DFT results

Be2MgO3 in Cmc2_1 by r2SCAN → shear modulus 105 GPa, modulus of elasticity in tension 265 GPa
aluminium phosphate in I-4 by G0W0@r2SCAN → calculated Eg,dir − Eg (G0W0, no excitonic effects) 0.00 eV
LuZrHgGa2 in P42/mnm by PBE → mean atomic volume 20 Å³/atom
NaLiCuSb in F-43m by HSE06 → calculated lowest direct bandgap 1.28 eV
Ba2GaS5Sc in Ima2 by r2SCAN → mean atomic volume 26 Å³/atom
Ru2MnIn in Fm-3m by r2SCAN → maximum atomic magnetic moment μ_max 3.43 μB, magnetization 0.00 T, absolute value of the spin polarization at EF 0.0 %, energy advantage of parallel spin alignment over the best alternative arrangement -32 meV per magnetic atom
AcMnO3 in Imma by r2SCAN+U → calculated bandgap energy 0.0 eV
Cr3Te4 in C2/m by PBE → ΔHf -0.2 eV per atom
thorium tetraboride in P4/mbm by PBE → mean atomic volume 11 Å³/atom [experimental value: volume = 10.83 Å³/atom (diffraction)]
TlAlCl4 in I41/a by r2SCAN+rVV10 → ΔHf -1.7 eV per atom
MgN2Zr in R-3m by PBE → bulk elastic modulus 177 GPa
AgF6KPd in P312 by r2SCAN → ρ 3.91 g cm⁻³, formation energy with respect to competing phases 38 meV atom⁻¹, energy of cohesion 3.30 eV per atom
InNbTe4Tl2 in I-42m by r2SCAN+rVV10 → ΔHf -0.3 eV per atom
AsBeNa in P4/nmm by HSEsol → ΔHf -0.5 eV per atom
half-Heusler LuPtBi in F-43m by r2SCAN → magnetic moment 0.0 μB per atom
BaCrO6RuSr in F-43m by PBE → mean atomic volume 12 Å³/atom